Simulation summary

When Li2ZnGeTe2Se2 (P1) is calculated with vdW-DF-C09, the volume is 27 Å³/atom.
We ran LDA on SrO2 (Immm) (-2% uniaxial strain along [100]) and found that its volume is 14 Å³/atom. As measured, unstrained SrO2 (I4/mmm) has a volume of 13.76 Å³/atom (diffraction).